Simulation summary

According to r2SCANh, orthorhombic Mg2PSb3 (#36) has a volume of 31.0 Å³ per atom.
According to PBEsol, triclinic Mg3Hf4Zr2 (#2) (at 3 GPa) (remark: without LO-TO splitting) has a highest zone-center phonon frequency of 261 cm⁻¹.
At the r²SCAN level, tetragonal V3Zn (#123) (keeping the V3Al lattice) shows a resistivity from phonons at 300 K (in the basal plane) of 39.94 μΩ cm, a resistivity from phonons at 300 K (along c) of 63.74 μΩ cm, an electron-phonon coupling constant λ of 0.728 and an electrons' mean free path at 300 K of 2.194 nm.
At the SevenNet-0 (machine-learned potential) level, hexagonal AlCu (#191) ([1-100] axis strained uniaxially by -1.2%) shows a lowest optical phonon at the zone centre (negative if imaginary) of -96.55 cm⁻¹.
At the optB86b-vdW level, orthorhombic TiW2C2 (#71) shows a density of states within about 0.2 eV of the Fermi level of 0.418 states/eV per atom.
At the vdW-DF2 level, GeSiO4 (Cmmm) (+0.8% biaxial strain in the (010) plane) shows a volume of 9.4 Å³ per atom.
At the BEEF-vdW level, orthorhombic SnGe3Si6 (#44) shows a formation energy of 0.07 eV per atom.
According to r2SCAN+rVV10, CaNi3B (P4mm) (remark: doubtful: it includes the strain energy of another functional's geometry) has a formation energy of -0.20 eV per atom.
According to PBEsol, tetragonal Y2TiInN (#123) has a net magnetic moment of 0.21 μB per atom.
According to LDA, trigonal PdRh2Al3 (#164) (remark: doubtful: the cell and its end members may not have kept one structure) has an energy of mixing from RhAl and PdAl in the Pm-3m structure of 45.36 meV/atom.
According to LAK, wurtzite InAs ([0001] axis strained uniaxially by +0.8%) has a volume of 30.2 Å³ per atom. As measured, unstrained InAs (F-43m) has a volume of 27.79 Å³/atom (diffraction).
At the PBEsol level, hexagonal CaPtP (#194) shows a formation energy of -1.14 eV per atom.
According to PET-OMat-S (machine-learned potential), tetragonal MgCdZn2S4 (#82) has a transverse speed of sound in a polycrystal of 2.611 km/s and an elastic Debye temperature of 309.2 K.
According to LDA, Cs2RbPF6 (Fm-3m) has a hole mass (harmonic mean over directions) of 1.278 m_e, a shear modulus (Hill average) of 15.55 GPa, a Young's modulus (Hill average) of 42.60 GPa, an elastic constant C11 of 106.1 GPa and an elastic constant C12 of 28.80 GPa.
According to LDA, tetragonal CuIn5S4Se4 (#111) (remark: doubtful: it includes the strain energy of another functional's geometry) has a formation energy of -0.51 eV per atom.
According to PBEsol, monoclinic ZnCdGa4O8 (#12) has a bulk modulus of 184 GPa.